rhombohedral CrBr3: theory against experiment

Lattice constant c: calculated: vdW-DF-cx 18.3 Å; MS2 19.72 Å; GGA-PBEsol 18.96 Å; vdW-DF3-opt2 18.09 Å; rVV10 18.17 Å; LAK 18.67 Å; HSE 21.11 Å; PBE0 21.11 Å; DFT-LDA 17.65 Å; r2SCAN+rVV10 18.32 Å; optB88-vdW 18.3 Å; r²SCAN 19.16 Å; r2SCANh 19.21 Å; GGA-PBE 21.34 Å | expt.: 18.2 Å (BiI3 type)
Highest zone-center phonon (calculated without LO-TO splitting): calculated: vdW-DF-cx 296 cm⁻¹; r2SCAN0 317 cm⁻¹; rev-vdW-DF2 291 cm⁻¹; rVV10 283 cm⁻¹; HSEsol 320 cm⁻¹; r²SCAN 302 cm⁻¹; r2SCAN+U+rVV10, harmonic 306 cm⁻¹; DFT-LDA 305 cm⁻¹; PBE0 313 cm⁻¹; GGA-PBE 290 cm⁻¹; GGA-PBEsol 302 cm⁻¹; PET-OMat, harmonic, on a structure that the potential relaxed and DFT didn't 285 cm⁻¹; HSE 312 cm⁻¹; optB86b-vdW 293 cm⁻¹ | expt.: 278 cm⁻¹ (rhombohedral BiI3 type, single crystal, Raman spectroscopy)
Formation energy: calculated: PBE0 -1.106 eV/atom; SCAN -1.087 eV/atom; GGA-PBEsol -0.762 eV/atom; r²SCAN -1.09 eV/atom; r2SCAN+D4 -1.094 eV/atom; LAK -1.094 eV/atom; DFT-LDA -0.687 eV/atom; rVV10 -0.778 eV/atom; vdW-DF3-opt2 -0.788 eV/atom; HSE -1.102 eV/atom; r2SCAN+rVV10 -1.077 eV/atom; GGA-PBE -0.812 eV/atom; HSEsol -1.106 eV/atom; rev-vdW-DF2 -0.794 eV/atom | expt.: -432.6 kJ/mol, or -1.121 eV/atom (formation enthalpy, 298.15 K); -427 kJ/mol, or -1.11 eV/atom (formation enthalpy, 298 K)
Band gap: calculated: LDA (VWN) 1.13 eV; optB88-vdW 1.38 eV; HSE 2.89 eV; vdW-DF-C09 1.28 eV; MS2 2.63 eV; BEEF-vdW 1.44 eV; PBE0 3.61 eV; GGA-PBEsol 1.28 eV; WC 1.30 eV; r2SCAN0 4.08 eV; DFT-LDA 1.13 eV; GGA-PBE 1.41 eV; rVV10 1.40 eV; r²SCAN 1.94 eV | expt.: 1.48 eV (optical gap, 1.6 K, photoluminescence); 1.68 eV (optical gap, 4.2 K, optical absorption)
Cohesive energy: calculated: r²SCAN 2.96 eV/atom; r2SCAN+rVV10 3.13 eV/atom | expt.: 2.94 eV per atom (heats of formation)
Volume: calculated: PBE0 31.21 Å³/atom; r2SCAN+rVV10 26.46 Å³/atom; r2SCANh 28.23 Å³/atom; GGA-PBEsol 27.07 Å³/atom; vdW-DF2 28.88 Å³/atom; r²SCAN 28.21 Å³/atom; DFT-LDA 24.33 Å³/atom; LAK 28.05 Å³/atom; HSE 31.24 Å³/atom; r2SCAN+D4 26.92 Å³/atom; vdW-DF-cx 26.21 Å³/atom; MS2 28.98 Å³/atom; GGA-PBE 31.94 Å³/atom; BEEF-vdW 29.91 Å³/atom | expt.: 25.74 Å³/atom (diffraction)
Lattice constant a: calculated: DFT-LDA 6.181 Å; PBE0 6.401 Å; GGA-PBEsol 6.289 Å; LAK 6.452 Å; GGA-PBE 6.441 Å; HSE 6.404 Å; r2SCAN+U+rVV10 6.34 Å; r2SCANh 6.381 Å; rev-vdW-DF2 6.322 Å; vdW-DF3-opt2 6.308 Å; optB86b-vdW 6.324 Å; r²SCAN 6.387 Å; r2SCAN-L 6.396 Å; HSEsol 6.3 Å | expt.: 6.302 Å (rhombohedral BiI3 type, 300 K, hexagonal setting, powder diffraction); 6.26 Å (hR8); 6.308 Å (hexagonal axes)
Bulk modulus: calculated: r2SCAN+U+rVV10 21.2 GPa; r2SCAN+rVV10 22 GPa | expt.: 23 GPa (rhombohedral layered, ambient-pressure phase, 300 K, high-pressure X-ray powder diffraction)
Density: calculated: rev-vdW-DF2 4.609 g/cm³; r2SCAN+U+rVV10 4.55 g/cm³; rVV10 4.525 g/cm³; r2SCAN+rVV10 4.58 g/cm³ | expt.: 4.63 g/cm³; 4.68 g/cm³; 4.75 g/cm³ (X-ray)